Within r²SCAN+rVV10, TcO(SeO₃) [No. 12] is found to have a formation energy of -1.18 eV per atom. Within r2SCAN, SrMgC₄ [No. 155] is found to have a density of 2.40 g/cm³, an energy above competing phases of 197 meV/atom and a cohesive energy of 5.55 eV/atom. K4CrSe2Cl3 [P3m1] was studied in r²SCAN+rVV10 (remark: the magnetic order is undecided), where its largest atomic moment equals 3.12 μB, its magnetisation equals 0.13 T and its lead of parallel spins over the best other order equals 0.0 meV per magnetic atom. KBBr₄ [No. 63] was studied in PBE, where its formation energy equals -0.95 eV per atom. As measured, ZnV2O6 (C2/m) has a smallest direct gap of 2.6 eV (powder, diffuse reflectance). Within r²SCAN+U, ZnV2O6 [I4/mmm] is found to have a theoretical least direct gap of 3.13 eV. Within r2SCAN, LiCu₂S₂ [No. 156] is found to have a density of 4.26 g/cm³, an energy above competing phases of 33 meV/atom, a cohesive energy of 3.67 eV/atom and a states at Fermi level of 0.45 per eV per atom. Sr₃Lu₄O₉ [No. 12] was studied in r²SCANh, where its theoretical band gap equals 4.34 eV. Rh2MoO6 [P-31m] was studied in HSE06, where its theoretical least direct gap equals 0.89 eV. Within r²SCAN+U, Li3Co5O8 [C2/m] is found to have a volume of 8.4 Å³ per atom. In the lab, MgTiO3 (R-3) shows a band gap of 3.7 eV (298 K). In the lab, MgTiO3 (hexagonal, R-3) shows a density of 3.91 g/cm³. Within r²SCANh, LiNbO3-type MgTiO₃ [No. 161] is found to have a theoretical least direct gap of 5.02 eV, a density of 3.95 g/cm³ and an energy above competing phases of 22 meV/atom. Within PBE, La₂Cu₉Al₈ [No. 166] is found to have a density of 5.92 g/cm³, an energy above competing phases of 4 meV/atom, a cohesive energy of 3.91 eV/atom and a states at Fermi level of 0.34 per eV per atom. NpF3 [P63/mmc] was studied in r²SCAN+rVV10, where its volume equals 13.2 Å³ per atom. SbAs₃Te₆ [No. 6] was studied in r²SCAN+D3, where its formation energy equals -0.01 eV per atom. Within r²SCAN+U, Tl₂Cr₃F₉ [No. 1] is found to have a largest atomic moment of 3.08 μB, a magnetisation of 0.00 T and a lead of parallel spins over the best other order of -2 meV per magnetic atom. TlBaO2Br [C2/m] was studied in HSE06, where its theoretical least direct gap equals 4.10 eV, its density equals 5.92 g/cm³ and its energy above competing phases equals 11 meV/atom. Within r²SCAN+U, FeHPO₄ [No. 4] is found to have a formation energy of -1.95 eV per atom. Ti5Mn2N2 [I4/mmm] was studied in r2SCAN (remark: the magnetic order is undecided), where its largest atomic moment equals 0.90 μB, its magnetisation equals 0.00 T and its size of the spin polarisation at Fermi level equals 0.0 %. In the lab, K2Mg(CO3)2 (R-3m) shows a density of 2.671 g/cm³ (single crystal). K₂Mg(CO₃)₂ [No. 166] (no spin) was studied in r2SCAN, where its density equals 2.80 g/cm³ and its cohesive energy equals 5.30 eV/atom. SrY₂Se₄ [No. 10] was studied in an optimally tuned hybrid (PBE-based), where its tuned share of exact exchange at short range equals 37.2 % and its spread of the Wannier function that it's tuned on equals 2.45 Å². Within PBE, CuMnS2 [I-42d] is found to have a density of 4.01 g/cm³, an energy above competing phases of 64 meV/atom, a cohesive energy of 3.82 eV/atom and a states at Fermi level of 0.45 per eV per atom. Measurements on Sc2FeIr5B2 (P4/mbm) find a volume of 13.30 Å³/atom (diffraction). Sc₂FeIr₅B₂ [No. 127] was studied in PBE, where its volume equals 13.5 Å³ per atom. Measurements on SrSO4 (celestine, Pnma) find a density of 3.91 g/cm³. Within r2SCAN, SrSO₄ [No. 216] is found to have a density of 3.36 g/cm³, an energy above competing phases of 254 meV/atom and a cohesive energy of 4.86 eV/atom. Within r2SCAN, K₂BaGeS₄ [No. 5] (no spin) is found to have a formation energy of -1.41 eV per atom. Within r2SCAN, CuTa₃S₆ [No. 12] is found to have a magnetic moment of 0.00 μB per atom. NaNi₄O₄F [No. 10] was studied in r2SCAN, where its magnetic moment equals 0.00 μB per atom. Within r2SCAN, FrCuF₃ [No. 60] (remark: the magnetic order is undecided) is found to have a magnetic moment of 0.20 μB per atom. BaGaF₅ [No. 19] was studied in r2SCAN, where its density equals 5.14 g/cm³, its energy above competing phases equals -77 meV/atom and its cohesive energy equals 4.85 eV/atom. Within r²SCAN+rVV10, MgPuO₂(OH)₄·2H₂O [No. 1] is found to have an energy above competing phases of 37 meV/atom. CsRbO [No. 12] (orbitals: Cs O Rb) was studied in r²SCAN+rVV10, where its exfoliation energy equals 11.0 meV/Å², its share of Cs s at the top of a free layer's filled states equals 1 %, its share of Cs d at the top of a free layer's filled states equals 6 %, its share of O s at the top of a free layer's filled states equals 0.0 %, its share of O p at the top of a free layer's filled states equals 86 % and its share of Rb s at the top of a free layer's filled states equals 0.0 %. Mn₄As₂Se [No. 63] was studied in r2SCAN, where its magnetic moment equals 0.00 μB per atom. Within r²SCAN+U, MgFeSi₂O₆ [No. 87] is found to have a density of 3.33 g/cm³ and an energy above competing phases of 76 meV/atom. Within r2SCAN, ZrVSb [P4/nmm] is found to have a formation energy of -0.53 eV per atom.